Simulation summary

Calculations on Ni6 O7 (P-1) with r2SCAN+U yield a bulk modulus of 177 GPa.
With r2SCAN+U, we obtain for Ni7(PO4)6 (P-1) a bulk modulus of 108 GPa.
Calculations on Ba2 O5 Se1 (C2/m) with r2SCAN yield a bulk modulus of 33 GPa.
With r2SCAN, we obtain for Al8 Cr4 Nd1 (I4/mmm) a bulk modulus of 96 GPa.
Calculations on orthorhombic NiGe (Pnma) with r2SCAN yield a bulk modulus of 149 GPa.
With r2SCAN, we obtain for SrCa(CO3)2 (Pmc21) a bulk modulus of 71 GPa.
Calculations on Mg2AlSbN4 (Pmn21) with r2SCAN yield a bulk modulus of 147 GPa.
With r2SCAN+U, we obtain for B1 Mn2 O4 (P21/c) a bulk modulus of 139 GPa.
With r2SCAN+U, we obtain for Mo3 Ni2 O8 (P63mc) a bulk modulus of 193 GPa.
With r2SCAN, we obtain for c-elemental silicon a bulk modulus of 97 GPa. Experimentally, Si (Fd-3m) has a bulk modulus of 97.6 GPa (diamond cubic, single crystal, 300 K, picosecond acoustics phonon imaging in DAC).
Calculations on Ge5 Ti6 (Ibam) with r2SCAN yield a bulk modulus of 139 GPa.
With r2SCAN+rVV10, we obtain for Bi2 Cl1 F5 (P21/m) a bulk modulus of 50 GPa.
Calculations on Fe5Ir3 (Cmmm) with r2SCAN yield a bulk modulus of 236 GPa.
Calculations on Al1 C3 Ti4 (P63/mmc) with r2SCAN yield a bulk modulus of 183 GPa.
With r2SCAN, we obtain for potassium hexafluorophosphate (Fm-3m) a bulk modulus of 17 GPa. Measurements on KPF6 (phase not stated) find a bulk modulus of 15 GPa.
Calculations on Cu3ZnV4O14 (P1) with r2SCAN+U yield a bulk modulus of 73 GPa.